We ran PBE on a neutral Ta vacancy (site 1 of 2) in TiWTaC3 [Pm] (24-atom cell) and found that its average outward displacement of the defect's nearest neighbors is 0.007 Å and its greatest distance moved by any host atom is 0.151 Å.
We ran PET-MAD-S 1.6 (machine-learned potential) on AgCuAl2 [No. 44] and found that its E_form is -0.04 eV/atom.
When the zincblende zinc oxide(110) surface (8.2 Å thick layer) is calculated with PBE+D4, the computed bandgap energy is 1.25 eV. In the lab, bulk ZnO (zinc blende, F-43m) shows a band gap of 3.27 eV.
When the CuPt-ordered GaAlAs2(11-20) surface (6.1 Å thick layer) is calculated with HSE06@PBE, the computed bandgap energy is 0.94 eV.
We ran PBEsol on the ZrTi5N6(100) surface [No. 12] (19.2 Å thick layer) and found that its DOS near EF (about ±0.2 eV) is 0.436 states/eV per atom.
When Cd2BrCl3 [Fmm2] is calculated with PBE+D3(BJ), the average distance from Br to its 2 nearest neighbors is 2.611 Å.
We ran RPBE on SnGe3 [P3m1] and found that its DOS near EF (about ±0.4 eV) is 0.095 states/eV per atom.
We ran PBEsol on lithium cobalt phosphate [No. 82] and found that its magnetic moment per atom is 0.43 μB per atom. As measured, LiCoPO4 (olivine, orthorhombic, Pnma) has a saturation moment per atom of 0.5143 μB (along b, pulsed-field magnetization).
We ran PBEsol on Sc3In2N5 [I4/mmm] and found that its V/N is 11.8 Å^3/atom.
We ran PET-OMAD-S (machine-learned potential) on the wurtzite aluminum arsenide(10-10) surface (3.5 Å thick layer) and found that its surface formation energy is 0.64 J/m^2.
We ran PBEsol on the (11-20) surface of In3P2As [P3m1] (4.2 Å film) and found that its VBM depth below vacuum is 5.24 eV.
We ran PBEsol on Si_B in calcite-type gallium borate (1 out of 8) and found that its substitutional energy is 2.59 eV.
When alumina [No. 148] is calculated with SevenNet-0+D3(BJ) (machine-learned potential), the V/N is 9.0 Å^3/atom. In the lab, Al2O3 (R-3c) shows a volume of 8.49 Å³/atom (diffraction).
We ran r2SCAN on the niobium diphosphide(100) surface [No. 12] (11.6 Å thick layer) and found that its work function φ is 3.71 eV.
We ran r2SCAN on the HfMnGe(10-10) surface [No. 189] (5.7 Å thick layer) (remark: doubtful) and found that its work function φ is 3.72 eV.
We ran GFN1-xTB (tight binding) on CaF2-type nickel disilicide and found that its Hill shear modulus is 8.59 GPa, its E_VRH is 25.04 GPa, its C11 is 101.7 GPa, its C12 is 96.72 GPa and its C44 is 18.44 GPa.